Simulation summary

| formula | space group | case | method | result | experiment |
|---|---|---|---|---|---|
| thortveitite-type manganese(II) pyrophosphate | C2/m | - | PBE | magnetization M 0.91 Bohr magnetons per atom | - |
| L12 MnNi3 | Pm-3m | (111) surface, film 6.2 angstroms in thickness | PBE | N(E) within ~0.2 eV of EF 1.227 states/eV per atom; spin polarisation near the Fermi level -38.65 %; highest spin magnetic moment among all atomic sites 3.666 Bohr magnetons | - |
| H4NF | P63mc | neutral H vacancy (site 2 of 2), 36-atom cell | r²SCAN | mean outward NN displacement Δr around the defect 0.610 Å; maximum host-atom displacement Δr_max 0.610 Å | - |
| ZrO2 | - | (100) film, about 10 Å thick | PBEsol | unit-cell parameter a 3.579 Å; unit-cell edge length b 5.051 Å; average nearest-neighbour interatomic distance 2.028 Å; thickness d from the bottommost to the topmost atom 9.788 Å | - |
| Ta4Co2N | Fd-3m | neutral B in an interstitial position (B_i), 28 atoms per supercell, pure elements as reference | PBE | ΔEf 0.63 eV | - |
| tetragonal hafnia | - | - | r²SCAN | mean atomic volume 10.9 Å3/atom | HfO2 (P21/c): volume = 11.53 Å³/atom (diffraction) |
| HgZnTe2 | P3m1 | - | PBEsol | unit-cell parameter a 4.435 Å; lattice parameter c 7.327 Å; crystal density 6.935 g/cm^3; average nearest-neighbour interatomic distance 2.685 Å; mean separation ⟨d⟩ between tellurium and its 4 closest neighbors 2.729 Å | - |
| TiSiC2 | P3m1 | vanadium replacing Ti (site 1 of 3), 1 in every 9 substituted | PBEsol | ΔE_sub 0.54 eV | - |